DFT results

Task: estimate the r2SCAN+rVV10 result for CuV3Se5 (space group P1).
Answer: density 4.80 g/cm³, cohesive energy 4.23 eV/atom and states at Fermi level 0.089 per eV per atom

Task: estimate the r2SCAN+U result for potassium chromium vanadium oxide (KCrVO<sub>6</sub>) (space group P-1).
Answer: theoretical least direct gap 2.40 eV

Task: estimate the r2SCAN meta-GGA result for Y4Pt3Zn (space group Imm2).
Answer: net moment 0.0 μB per atom

Q: What does r2SCAN meta-GGA give for CsMoP2Se7 (space group C2)?
A: The volume is 31 Å³ per atom.

Q: What does r2SCAN+U+rVV10 give for Br<sub>3</sub>HI<sub>2</sub>W<sub>2</sub> (space group C2/m)?
A: The volume is 31 Å³ per atom.

Q: What does r2SCAN meta-GGA give for lithium magnesium silicide (Li<sub>3</sub>Mg<sub>8</sub>Si<sub>4</sub>) (space group Pm-3m)?
A: The net moment is 0.0 μB per atom.

Q: What does r2SCAN+rVV10 give for TlAuS2 (space group C2/c)?
A: The volume is 25 Å³ per atom.

Q: What does r2SCAN meta-GGA give for potassium silver arsenide (K<sub>3</sub>Ag<sub>3</sub>As<sub>2</sub>) (space group I-43m)?
A: The volume is 27 Å³ per atom.
Experimentally, K3Ag3As2 (R-3m) has a volume of 27.64 Å³/atom (diffraction).

Q: What does r2SCAN+rVV10 give for UTiSi (space group P4/nmm)?
A: The energy of formation is -0.4 eV per atom.

Q: What does r2SCAN meta-GGA give for AsKMn<sub>4</sub>Se<sub>3</sub> (space group Cmcm)?
A: The largest atomic moment is 4.02 μB, the magnetisation is 0.00 T and the lead of parallel spins over the best other order is -426 meV per magnetic atom.

Task: estimate the r2SCAN meta-GGA result for TaN (space group P6/mmm).
Answer: volume 12 Å³ per atom
When TaN (P6/mmm) is measured, the volume is 11.31 Å³/atom (diffraction).

Task: estimate the r2SCAN meta-GGA result for silver lanthanum aluminum sulfide (Ag<sub>2</sub>LaAlS<sub>4</sub>) (space group I-42m).
Answer: energy of formation -1.2 eV per atom